How well do first-principles methods describe Nd2Mn3Cu9As7 (P-6)?

Volume: calculated: r²SCAN 16.02 Å³/atom | experiment: 16.05 Å³/atom (173 K, diffraction)